DFT results

KInCr2O8 (space group C2/m) by DFT (r2SCAN) → cell volume per atom 16.1 Å³ per atom
ThIr3B2 (space group No. 191) by DFT (PBEsol) → cell volume per atom 13.7 Å³ per atom [lab value: volume 13.84 Å³/atom (diffraction)]
SrSn4 (space group Cmcm) by DFT (r2SCAN) → cell volume per atom 29.0 Å³ per atom [lab value: volume 28.32 Å³/atom (293 K, diffraction)]
Fe5CoGa2 (space group Pbam) by DFT (r2SCAN) → cell volume per atom 12.1 Å³ per atom
SmCuAl (space group No. 189) by DFT (r2SCAN) → cell volume per atom 19.8 Å³ per atom
LiGeF3 (space group No. 160) by r2SCAN+rVV10 → cell volume per atom 12.9 Å³ per atom
Pd3Se4 (space group No. 166) by optB86b-vdW → cell volume per atom 19.5 Å³ per atom
Dy2MgTiO6 (space group P21/c) by r2SCAN+rVV10 → cell volume per atom 11.1 Å³ per atom
Fe3GaC (space group No. 166) by DFT (r2SCAN) → cell volume per atom 11.3 Å³ per atom
CaPbTe2 (space group No. 123) by r2SCAN+rVV10 → cell volume per atom 33.2 Å³ per atom
Sc2BiAs (space group R-3m) by r2SCAN+rVV10 → cell volume per atom 23.3 Å³ per atom
CrB-type YGe (space group Cmcm) by DFT (r2SCAN) → cell volume per atom 22.7 Å³ per atom
Hf2ZnN (space group No. 63) by DFT (r2SCAN) → cell volume per atom 15.0 Å³ per atom
Hg4Se3S (space group Pmn21) by r2SCAN+rVV10 → cell volume per atom 28.1 Å³ per atom
PbBi2Nb2O9 (space group I4/mmm) by DFT (r2SCAN) → cell volume per atom 13.5 Å³ per atom [lab value: volume 13.78 Å³/atom (diffraction)]
anatase-type ZrO2 by hybrid DFT (HSE06) → cell volume per atom 14.2 Å³ per atom [lab value: ZrO2 (P21/c): volume 11.73 Å³/atom (298 K, diffraction)]
Fe8Si (space group No. 12) by DFT (r2SCAN) → cell volume per atom 11.5 Å³ per atom
BaBi2 (space group No. 11) by r2SCAN+rVV10 → cell volume per atom 37.4 Å³ per atom
MnRuAs (space group No. 189) by DFT (r2SCAN) → cell volume per atom 14.8 Å³ per atom [lab value: volume 14.76 Å³/atom (diffraction)]
LaNi5H7 (space group Cmc21) by DFT (r2SCAN) → cell volume per atom 8.2 Å³ per atom
HfNiGe (space group No. 62) by DFT (PBEsol) → cell volume per atom 14.9 Å³ per atom
FeSbTe (space group No. 14) by r2SCAN+rVV10 → cell volume per atom 20.1 Å³ per atom
LiIrAl2 (space group No. 225) by DFT (r2SCAN) → cell volume per atom 13.5 Å³ per atom [lab value: volume 13.54 Å³/atom (diffraction)]
CaAu3In3 (space group Pmmn) by DFT (r2SCAN) → cell volume per atom 22.9 Å³ per atom